According to DFT (r2SCAN), Pd4AuTl3Se2 in I4/mmm, #139 has a ρel-ph (T = 300 K, lowest-resistivity direction) of 87.55 uOhm cm, a resistivity anisotropy ρ_max/ρ_min of 7.80, a ρph(77 K) from Ziman's formula with r2SCAN of 26.55 uOhm cm, a r2SCAN relative temperature coefficient of the electron-phonon resistivity, d(ln ρ)/dT, at 300 K of 0.343 % per K, an electron transport lifetime τtr at 300 K (Drude model, r2SCAN) of 7.8 fs and an unscreened plasma frequency ωp from the r²SCAN functional of 2.25 eV.
According to r2SCAN+rVV10, ordered InI0.5Br0.5 in Pmmn, #59 has a ΔEf of -0.63 eV atom⁻¹.
According to DFT (r2SCAN), Cu6P2S in P-3m1 has a crystal density of 6.38 g cm⁻³, a formation energy with respect to competing phases of 29 meV/atom, an atomization energy per atom of 3.80 eV atom⁻¹ and a density of states at the Fermi energy of 0.37 per eV per atom.
At the r2SCAN+rVV10 level, S4O11 in P1, #1 shows a ΔEf of -1.12 eV atom⁻¹.
At the DFT (PBE) level, CaPt4Cd4 in I4/mmm, #139 shows a crystal density of 12.56 g cm⁻³, a formation energy with respect to competing phases of 231 meV/atom, an atomization energy per atom of 3.30 eV atom⁻¹ and a density of states at the Fermi energy of 0.34 per eV per atom.
According to hybrid DFT (HSE06), NaBi(CO3)2 in Pmc21, #26 has an electronic part of the relative permittivity (εel) of 3.21, a lowest optical phonon frequency at Γ of -95 cm-1 and a wavenumber of the highest vibrational mode at the Brillouin zone center with TO–LO splitting of 1601 cm-1.
At the DFT (r2SCAN) level, silver antimony diselenide in Fd-3m, #227 shows a crystal density of 6.73 g cm⁻³, a formation energy with respect to competing phases of 31 meV/atom and an atomization energy per atom of 2.83 eV atom⁻¹. As measured, AgSbSe2 (halite, Fm-3m) has a density of 6.6 g/cm³.
According to DFT (PBEsol), Mg2IrPt in Fm-3m, #225 has a total magnetic moment per atom of 0.00 Bohr magnetons per atom.
According to r2SCAN+rVV10, InSnCl3 in Pnma has a ΔEf of -1.12 eV atom⁻¹.
At the hybrid DFT (HSE06) level, LiGeBO4 in I-4, #82 shows a ΔEf of -2.18 eV atom⁻¹.
At the r2SCAN+rVV10 level, Cs2ScGaBr6 in Fm-3m, #225 shows a theoretical EP at the smallest direct gap of 0.06 eV.
According to hybrid DFT (HSE06), HoNbO4 in C2/c (remark: 4f levels left out) has a theoretical minimum direct band gap of 5.38 eV. As measured, it has an optical gap of 4.93 eV (from a fit with excitons, not a Tauc plot, at room temperature, by diffuse reflectance, on a powder).